First-principles data

r²SCAN run on Ca2 O8 Zr3 in C2/m, no. 12, N in an interstitial position (Nᵢ) finished: binding energy of one added N atom = -3.82 eV, volume that one added N atom takes up = 7.2 Å³, change of the cell's net moment with one N atom added = 1 μB
r²SCAN run on Hf3 O12 Sn1 Sr4 in P1̄, no. 2, neutral vacancy on the Hf sublattice (V_Hf) finished: change of the net moment by a vacancy = 0.00 μB
r²SCAN run on MnCoB in Fmmm finished: formation energy = -0.22 eV/atom
r²SCAN run on Sr3Cu8Sn4 in P63mc, (10-10) surface finished: surface energy = 0.92 J/m2
HSE06 run on O12 Tl6 W1 in R3̄, no. 148 finished: complexity factor of the electrons in HSE06 = 1, electron mass in HSE06, in the lightest direction = 0.19 mₑ, electron mass in HSE06, in the heaviest direction = 0.20 mₑ, least vertical distance from the electrons' band to the next, near its edge, in HSE06 = 2.73 eV, assured complexity factor of the electrons in HSE06 = 1, assured density-of-states mass of the electrons in HSE06 = 0.19 mₑ
r²SCAN run on As2 Cu4 Sr1 in R3̄m, no. 166 finished: volume = 16.8 Å³/atom; vs expt.: volume 17.08 Å³/atom (diffraction)
r2SCAN+rVV10 run on As1 Cu3 Te4 in I4̄2m, no. 121, N in an interstitial position (Nᵢ) finished: binding energy of one added N atom = -2.30 eV, volume that one added N atom takes up = 7.7 Å³, change of the cell's net moment with one N atom added = 0.00 μB
r²SCAN run on Al1 Sn3 Zr5 in P6₃/mcm, no. 193 finished: density = 7.19 g/cm³, energy above competing phases = -23 meV/atom, cohesive energy = 5.28 eV/atom, states at Fermi level = 0.64 per eV per atom
r2SCAN+rVV10 run on Ag1 Ga1 Mg2 S4 in I4̄2m, no. 121 finished: density = 3.36 g/cm³, energy above competing phases = 27 meV/atom, cohesive energy = 3.90 eV/atom
r²SCAN run on Ti2NbC3 in Pnma, dilute Si solute finished: heat of solution of Si on C's site = 2.60 eV, heat of solution of Si on C's site at saturation = 3.26 eV, change of volume by one atom of Si on C's site = 10.5 Å³
r²SCAN run on C4 Hf1 Nb3 in Pm3̄m, no. 221, C self-interstitial (Cᵢ) finished: binding energy of one added C atom = -4.14 eV, volume that one added C atom takes up = 9.5 Å³, change of the cell's net moment with one C atom added = 0.00 μB
revTPSS run on S3 Sc4 Si1 in I4/mmm, no. 139 finished: density = 3.47 g/cm³, states at Fermi level = 0.36 per eV per atom